Simulation summary

HSE06@PBE gives InAl2As3 (space group P3m1) a calculated band gap of 1.56 eV.
GGA-PBE gives a (001)-oriented ZrOS surface (space group P2₁3) (d_slab = 8.6 Å) a calculated band gap of 2.05 eV.
Measurements on Si0.5Ge0.5 (alloy, amorphous) find an optical gap of 1.43 eV (film, hydrogenated a-Si,Ge:H, about 50 at.% Ge, magnetron sputtered, Tauc plot). PBE0@PBE predicts that the (110) surface of zinc-blende SiGe (space group F-43m) (11.9 Å film, hydrogen-capped) has a calculated band gap of 2.33 eV.
Measurements on bulk Li2O (Fm-3m) find a band gap of 8.0 eV (single crystal). HSE06@PBE gives a (111)-oriented Li₂O surface (space group Fm-3m) (d_slab = 7.9 Å) a calculated band gap of 4.30 eV.
GGA-PBEsol gives a (10-10)-oriented HfNb₂CN₂ surface (space group P-3m1) (d_slab = 5.5 Å) a calculated band gap of 0.00 eV.
PBE0@PBE gives a sheet of GaSBr (space group Pmmn) (1 layer) a calculated band gap of 3.01 eV.
Experiment gives Cd0.25Zn0.75O (alloy, P63mc) a band gap of 2.46 eV (film, near-band-edge luminescence). HSE06@PBE predicts that a (11-20)-oriented ordered Cd₀.₂₅Zn₀.₇₅O surface (space group P3m1) (d_slab = 6.6 Å) has a calculated band gap of 2.66 eV.
When bulk NaBr (Fm-3m) is measured, the optical gap is 6.7 eV (lowest absorption peak). LDA gives a (110)-oriented B1 NaBr surface (d_slab = 4.2 Å) a calculated band gap of 3.78 eV.